DFT results

Crystal & Space group & System & Functional & Volume [Å³/atom] & experiment \\
\hline
tetragonal Ba$_2$HfO$_4$ & I4/mmm & - & PET-OMAD-S (machine-learned potential) & 16.4 & - \\
cubic AlN & F$\bar{4}$3m & at p = 6 GPa & vdW-DF-cx & 10.3 & AlN (P63mc) at ambient pressure: volume 10.43 Å³/atom (diffraction) \\
SrHfS3 & I4/mcm & - & MS0 & 23.5 & - \\
Hg2STe & Pmc21 & - & WC & 29.9 & - \\
trigonal CdZn$_5$Se$_4$Te$_2$ & P31m & +1.6% isotropic strain within the (0001) plane & r²SCAN & 26.2 & - \\
rhombohedral RbZnCdBO$_3$Cl$_2$ & R3 & at p = 0.5 GPa & GGA-PBEsol & 22.6 & - \\
tetragonal Nb$_8$Ta & I4/mmm & - & GGA-PBEsol & 17.5 & - \\
monoclinic ordered In$_{0.5}$Ga$_{0.5}$Al$_2$NP$_2$ & #8 & - & GGA-PBEsol & 17.4 & - \\
Al3PtCu & R3m & at 2.5 GPa & GGA-PBEsol & 14.3 & - \\
hexagonal Sn$_4$C$_2$TeSe & P$\bar{6}$m2 & at p = 3 GPa & r²SCAN & 19.7 & - \\
MgPd5Al2 & I4/mmm & - & GGA-PBEsol & 14.5 & - \\
monoclinic C$_6$H$_4$BCl$_3$N$_2$Se & C2/m & - & HSE06+D3(BJ) & 14.2 & volume 14.43 Å³/atom (296 K, diffraction) \\
Cs2KGaF6 & Fm-3m & +2% uniaxial strain along [001] & PET-OMat-S+D3(BJ) (machine-learned potential) & 18.8 & - \\
rhombohedral TlSbTe$_2$ & R$\bar{3}$m & at p = 4.5 GPa & r²SCAN & 30.7 & TlSbTe2 (R-3m) at ambient pressure: volume 32.93 Å³/atom (diffraction) \\
BeZnGe2N4 & Aem2 & - & HSE & 10.3 & - \\
hexagonal Pd$_2$AgCu$_2$In & P$\bar{6}$m2 & - & r²SCAN & 15.2 & - \\
BaSiO3 & P212121 & -1.2% biaxial strain in the (100) plane & CHGNet 0.3.0 (machine-learned potential) & 16.5 & - \\
cubic Zr$_3$TiO$_8$ & P$\bar{4}$3m & +2.4% isotropic strain within the (001) plane & GGA-PBEsol & 11.1 & - \\
orthorhombic HfZr$_2$Ru$_4$Ge$_4$ & Immm & - & GGA-PBEsol & 16.2 & - \\
triclinic C$_{14}$H$_{12}$O$_8$S$_4$ & P$\bar{1}$ & - & r²SCAN+D3(BJ) & 11.0 & volume 11.43 Å³/atom (100 K, diffraction) \\
Hf3S5Te & P3m1 & +2.4% biaxial strain in the (0001) plane & BEEF-vdW & 26.4 & - \\
orthorhombic Mg$_3$RuPd$_2$InGe$_2$ & Amm2 & - & r²SCAN+rVV10+SOC & 16.6 & - \\
rhombohedral Al$_3$PO$_7$ & R3m & - & PBEsol+D3(BJ) & 10.1 & - \\
A15 Nb3Al & Pm-3n & at 4.5 GPa & r²SCAN+SOC & 17.0 & - \\